CoSb2 in Pnnm
functional: PBEsol
volume: 19.6 A^3/atom

KNaAgI3 in Pmm2
functional: PBE+D3
volume: 39.6 A^3/atom

WCrP2Cl2 in P-6m2, no. 187, at a pressure of 1 GPa
functional: rev-vdW-DF2
volume: 16.0 A^3/atom

HfMoO5 in Pm, no. 6
functional: PET-MAD-S 1.6+D3(BJ) (machine-learned potential)
volume: 13.3 A^3/atom

InBi3Te3 in R3m, no. 160, biaxially strained by +3% in the (0001) plane
functional: optB88-vdW
volume: 35.9 A^3/atom

silicon(IV) oxide (SiO2) in P6222, no. 180, at a pressure of 4 GPa
functional: PET-OMat-S (machine-learned potential)
volume: 13.6 A^3/atom
experimental value: SiO2 (P6222) at ambient pressure: volume = 13.23 Å³/atom (diffraction)

CaNi2P2 in I4/mmm, no. 139
functional: PET-MAD-S 1.6 (machine-learned potential)
volume: 14.1 A^3/atom

Mg2SnGeO6 in R3, no. 146
functional: LDA
volume: 10.2 A^3/atom

InBN2 in P3m1, no. 156
functional: MACE-MPA-0 (machine-learned potential)
volume: 10.6 A^3/atom

MgZn2O3 in P3m1, no. 156, at a pressure of 12 GPa
functional: PET-MAD-S 1.6 (machine-learned potential)
volume: 11.0 A^3/atom

ordered Hf0.5Ti0.5Si2 in Amm2, no. 38, +1.5% axial strain in the [100] direction
functional: PET-OMAD-S (machine-learned potential)
volume: 15.0 A^3/atom

RbK2Mn2O4 in Cmcm, no. 63
functional: PBE+U
volume: 19.2 A^3/atom

ReMoS3Se in P3m1, no. 156
functional: LDA
volume: 17.3 A^3/atom

LuNbSe4 in P-6m2, -0.5% biaxial strain in the (0001) plane
functional: PBE+D3(BJ)
volume: 23.2 A^3/atom

copper(I) gallium oxide (CuGaO2) in R3m, no. 160, -0.5% axial strain in the [1-100] direction
functional: MACE-MPA-0 (machine-learned potential)
volume: 12.6 A^3/atom
experimental value: unstrained CuGaO2 (R-3m): volume = 11.32 Å³/atom (diffraction)

antiperovskite Fe3NiN, at a pressure of 1.5 GPa
functional: PBEsol
volume: 10.2 A^3/atom

CuSbBr4 in P2/m, no. 10, at a pressure of 2 GPa
functional: SevenNet-l3i5 (machine-learned potential)
volume: 28.1 A^3/atom

NbMoS4 in P-6m2, no. 187, at a pressure of 0.5 GPa
functional: GFN1-xTB (tight binding)
volume: 16.9 A^3/atom

Pt3Li in Pm-3m, no. 221
functional: PBEsol
volume: 14.0 A^3/atom

MoSeTe in P-6m2, no. 187, biaxially strained by -3% in the (0001) plane
functional: LDA
volume: 20.7 A^3/atom

Mg2PBr in P3m1, no. 156, biaxially strained by -3.6% in the (0001) plane
functional: SevenNet-l3i5 (machine-learned potential)
volume: 21.9 A^3/atom

Pt2Pd3RuSi3 in Pm, no. 6, -2.25% axial strain in the [100] direction
functional: PBEsol
volume: 14.1 A^3/atom

indium mononitride (InN)
functional: PBE
volume: 16.0 A^3/atom
experimental value: volume = 15.39 Å³/atom (diffraction)

WTi3Si4 in Pm, no. 6, at a pressure of 2.5 GPa
functional: PBE
volume: 14.4 A^3/atom